Calculated properties

Calculations on Hf2Zr2NbN5 (space group I4/mmm) (+2% biaxial strain in the (110) plane) with DFT-r2SCAN yield a density of electronic states g(E) within roughly 0.2 eV on either side of the Fermi level of 0.298 states/eV per atom, a ΔE vs. the undeformed cell of 17.55 meV/atom and a ⟨σ$_∥$⟩ (tension positive) of 11.70 GPa.

With DFT-PBEsol, we obtain for ordered LiNb$_{0.5}$Ta$_{0.5}$Se$_3$ (space group R$\bar{3}$) a density of electronic states g(E) within roughly 0.2 eV on either side of the Fermi level of 0.126 states/eV per atom.

Calculations on ordered W$_{0.25}$Mo$_{0.75}$O$_2$ (space group R$\bar{3}$) with MACE-MPA-0 (machine-learned potential) yield a volume of 11.5 Å3/atom.

Calculations on 3R-MoSSe (space group R3m) with HSE06@PBE yield a computed E$_{gap}$ of 1.14 eV. Experiment gives MoSSe (P3m1) a band gap of 1.96 eV (film, 1 layer, 13 K, scanning tunnelling spectroscopy).

Calculations on D019 Ti$_3$Al with DFT (LDA) (remark: without LO-TO splitting) yield a highest-frequency Γ mode without LO–TO splitting of 331 cm⁻¹.

With MACE-MPA-0 (machine-learned potential), we obtain for Ti2Cr2AlN3 (space group P63mc) (-3% biaxial strain in the (0001) plane) a volume of 10.0 Å3/atom.

Calculations on Mn1 N2 Na2 (space group P$\bar{3}$m1) with SevenNet-l3i5 (machine-learned potential) yield an elastic modulus C$_{44}$ of 5.77 GPa and a Poisson's ratio (Voigt–Reuss–Hill average) of 0.330.

Calculations on Mo1 Se2 Sn1 Te2 (space group P$\bar{6}$m2) with PBE+D3(BJ) yield a crystallographic density D$_x$ of 7.281 g/cm^3, a mean nearest-neighbour (NN) spacing of 2.894 Å, a cell length a of 3.319 Å, a c lattice constant of 15.01 Å and an average Sn-site bond length (6 nearest neighbors) of 3.251 Å.

Calculations on Hf1 S2 Se2 W1 (space group P3m1) (at the lattice parameters of WMoS$_2$Se$_2$) with r2SCAN+D3(BJ) yield a mean nearest-neighbour (NN) spacing of 2.476 Å and an average Hf-site bond length (6 nearest neighbors) of 2.529 Å.

With DFT-r2SCAN, we obtain for Cr3 Si4 V1 (space group R3) (+1.6% equibiaxial strain in (0001)) a computed E$_{gap}$ of 0.00 eV.

Calculations on LaYAl2O6 (space group P4/mmm) with MACE-MPA-0 (machine-learned potential) yield a lowest Γ-point phonon frequency excluding acoustic modes (imaginary reported as negative) of -62.86 cm⁻¹.

Calculations on Pb3 S5 Se1 Zn3 (space group P3m1) with DFT (LDA) yield an orientationally averaged effective hole mass (harmonic average) of 0.575 m₀.